According to r2SCAN meta-GGA, WMo2 (space group P-1) (+3% biaxial strain in the (010) plane) (remark: without LO-TO splitting) has a highest optical phonon frequency at Γ of 255 cm-1.

According to rev-vdW-DF2, ScGe2InSe5 (space group P3m1) has a mean atomic volume of 24.3 Å³/atom.

At the PBEsol+SOC level, BaRaSe2 (space group P4/mmm) (1 + 1 superlattice) shows a B0 of 39 GPa.

At the r2SCAN meta-GGA level, La₂CdSi (space group Fm-3m) shows a DOS within ~0.2 eV of EF of 0.647 states/eV per atom, an average vF of 3.812 10⁵ m/s, an isotropically averaged Drude plasma energy of 3.664 eV and a ρ0λ averaged over transport directions of 20.43 10⁻¹⁶ Ω m².

According to DD-RSH-CAM, BaB₂GeO₆ (space group R-3) has a calculated band gap of 8.52 eV.

At the r2SCAN meta-GGA level, HfScCu (space group I4mm) (on the lattice of HfTiCu) shows a DOS within ~0.2 eV of EF of 1.224 states/eV per atom, an average vF of 2.350 10⁵ m/s, an isotropically averaged Drude plasma energy of 3.664 eV, an intraband plasma frequency ωp (E ∥ ab) of 4.155 eV, a Drude ħω_p (c-axis component) of 2.399 eV and a ρ0λ averaged over transport directions of 10.16 10⁻¹⁶ Ω m².

According to HSE06 hybrid DFT, Zr₄PdPt (space group P4/mmm) has a mean atomic volume of 19.9 Å³/atom.

According to HSE06 hybrid DFT, MgMoO₄ (magnesium molybdate) (space group I4₁/a) has a mean atomic volume of 11.0 Å³/atom. In experiments on MgMoO4 (C2/m), the volume is 13.23 Å³/atom (293 K, diffraction).

At the r2SCAN meta-GGA level, In3PAsSb (space group P3m1) shows a minimum optical phonon frequency ω_min at the Γ point (imaginary modes negative) of 35.53 cm-1, a mean κ_lat (T = 300 K) of 12.67 W/mK, an in-plane (⊥ c) lattice thermal conductivity at 300 K of 13.39 W/mK, a c-axis κ_lat at 300 K of 11.23 W/mK and a directionally averaged lattice thermal conductivity at 300 K without isotope scattering of 12.71 W/mK.

According to DFT (PBEsol), WSi3C4 (space group Amm2) (-4.5% biaxial strain in the (001) plane) has a minimum optical phonon frequency ω_min at the Γ point (imaginary modes negative) of 122.0 cm-1.

At the r2SCAN meta-GGA level, D022 TaAl3 (space group I4/mmm) (-1% biaxial strain in the (100) plane) shows a c of 8.420 angstrom, a crystallographic density Dx of 7.051 g/cc, an average nearest-neighbour interatomic distance of 2.707 angstrom, a shortest Al–neighbor distance in the first coordination shell of 2.707 angstrom, a maximum distance from Al to its first-shell neighbors of 2.856 angstrom and a lattice strain Δd/d0 of the (100) planes of 0.589 %. In the lab, unstrained TaAl3 (I4/mmm) shows a density of 7.02 g/cm³ (given as specific gravity). In the lab, unstrained TaAl3 (D0_22 type, I4/mmm) shows c = 8.553 Å.

According to PET-OMat-S (machine-learned potential), Y3TiN4 (space group Cmmm) has a mean atomic volume of 13.3 Å³/atom.